DFT results

r²SCAN predicts that UAsS (#129) has a V/N of 21.3 A^3/atom. Measurements on UAsS (P4/nmm) find a volume of 20.41 Å³/atom (diffraction). PET-MAD-S 1.6+D3(BJ) (machine-learned potential) predicts that Rb₂Al₂BiAsH₂ (#7) (2/2 superlattice) has a V/N of 25.4 A^3/atom. MACE-MPA-0 (machine-learned potential) gives Zn2Ga2O5 (R3m) a V/N of 11.4 A^3/atom. PBEsol gives Nb₂Pd₃Pt₃ (#47) (1/1 superlattice) a V/N of 15.2 A^3/atom. PET-MAD-S 1.6 (machine-learned potential) predicts that MgCdScN (#10) (1/1 superlattice) has a V/N of 17.9 A^3/atom. PET-OMat-S (machine-learned potential) gives AuNiO2 (R-3m) a V/N of 12.0 A^3/atom. r²SCAN gives Hg₄SrAs₂ (#166) a V/N of 25.5 A^3/atom. TPSS predicts that MgTaPt₂ (#123) has a V/N of 16.0 A^3/atom. r²SCAN gives HfNiCuAl (#164) a V/N of 14.6 A^3/atom. PBEsol gives In (indium) (#166) a V/N of 26.0 A^3/atom. Measurements on In (I4/mmm) find a volume of 26.02 Å³/atom (diffraction). PBEsol predicts that CdTiGa₂ (#123) has a V/N of 16.3 A^3/atom. r²SCAN gives Hf3Nb3Sn2 (R-3) (2 + 2 superlattice) a V/N of 20.1 A^3/atom. PBEsol predicts that MgZrCo2Ni2 (P-4m2) (2 + 2 superlattice) has a V/N of 12.8 A^3/atom. MACE-MPA-0 (machine-learned potential) gives LuScMn₂Ru₂Ge₄ (#21) a V/N of 16.8 A^3/atom. HISS gives Pb2SeS (P4/mmm) (3 + 3 superlattice) a V/N of 27.8 A^3/atom. PBEsol predicts that PuSn₂ (#191) has a V/N of 24.8 A^3/atom. PBEsol predicts that HfPdRuCu (#123) (2/2 superlattice) has a V/N of 14.7 A^3/atom. PBEsol predicts that Zr₂Ge (#140) has a V/N of 19.4 A^3/atom. PET-OMAD-S+D3(BJ) (machine-learned potential) gives K₂AlRhSeS₃ (#8) (2/2 superlattice) a V/N of 19.8 A^3/atom. PET-OMAD-S (machine-learned potential) predicts that Hf₂CuPd (#11) (2/2 superlattice) has a V/N of 17.1 A^3/atom. PBEsol gives Ti₃Ni (#223) a V/N of 14.4 A^3/atom. PET-OMAD-S (machine-learned potential) gives TlInSn₂Bi₂ (#6) (1/1 superlattice) a V/N of 28.4 A^3/atom. HSE06 predicts that CsAlBiH (P3m1) has a V/N of 30.4 A^3/atom. HSE06 predicts that ScGaNb2O8 (P-1) (2 + 2 superlattice) has a V/N of 11.1 A^3/atom. PET-OMat-S (machine-learned potential) gives Mn₄Fe₂AlGa (#47) (1/1 superlattice) a V/N of 12.3 A^3/atom. PBEsol gives ScAgCdP₂ (#156) a V/N of 18.7 A^3/atom. PBEsol gives Hg₃ZnSe₂Te₂ (#156) a V/N of 30.1 A^3/atom. r²SCAN predicts that HfZrCu2Ga2 (P-3m1) (1 + 1 superlattice) has a V/N of 16.2 A^3/atom. PET-OMat-S (machine-learned potential) predicts that RuSiTe₄ (#29) (2/2 superlattice) has a V/N of 24.6 A^3/atom. PBEsol predicts that TiNbC (#164) (4/4 superlattice) has a V/N of 13.4 A^3/atom. PBEsol predicts that V₂Cr₂GaSnC₂ (#164) (2/2 superlattice) has a V/N of 12.0 A^3/atom. PBEsol gives Sc₃BiSbTe (#10) (1/1 superlattice) a V/N of 25.0 A^3/atom.